Simulation summary

rVV10 gives CO₂ phase III (at 2 gigapascals) a volume of 12.3 Å³ per atom. As measured, CO2 (Pa-3) at ambient pressure has a volume of 14.82 Å³/atom (150 K, diffraction).
HSE06 gives MgScNO in Pbcm (at 3 gigapascals) a volume of 12.1 Å³ per atom.
CHGNet 0.3.0 (machine-learned potential) gives MoZrTi2O8 in P422 (at 4.5 GPa) a volume of 10.5 Å³ per atom.
PBEsol predicts that B20 FeSi (biaxial ε∥ = -1.5%, (110) plane) has a volume of 10.5 Å³ per atom.
HSE06 gives Hf₄C₃O in R3̄m a volume of 12.4 Å³ per atom.
r2SCAN gives Mn₅Pt₄Au in P4/mmm (magnetic ordering: ferromagnetic) a volume of 15.3 Å³ per atom.
r2SCAN predicts that CrNiSi in Pnma (parallel (FM) spin order) (remark: doubtful) has a volume of 12.4 Å³ per atom.
r2SCAN+rVV10 predicts that NbMo3SSe7 in P3m1 (-1.6% biaxial strain in the (0001) plane) has a volume of 20.2 Å³ per atom.
r2SCAN gives Mg₂PdCu₃ in R3̄m a volume of 14.7 Å³ per atom.
r2SCAN predicts that SnSi7C2Ge6 in R3m has a volume of 19.2 Å³ per atom.
r2SCAN+D3(BJ) gives BiSeI in P2₁/m a volume of 36.0 Å³ per atom. In the lab, BiSeI (Pnma) shows a volume of 32.34 Å³/atom (293 K, diffraction).
HSE06+D3(BJ) predicts that C2H4N4 in P21/c (at 0.5 GPa) has a volume of 10.1 Å³ per atom. Experiment gives C2H4N4 (P21/c) at ambient pressure a volume of 8.62 Å³/atom (14 K, diffraction).
CHGNet 0.3.0 (machine-learned potential) predicts that HgZn₃S₄ in P3m1 (biaxial ε∥ = +1%, (0001) plane) has a volume of 22.1 Å³ per atom.
PET-MAD-S 1.6 (machine-learned potential) predicts that Nb₅Au in C2/m has a volume of 18.0 Å³ per atom.
r2SCAN predicts that YScN₂ in C2/m (under uniaxial strain of -4.5% in the [010] direction) has a volume of 12.7 Å³ per atom.
MACE-MPA-0 (machine-learned potential) predicts that Mo3Al3Co2 in Pmm2 has a volume of 13.9 Å³ per atom.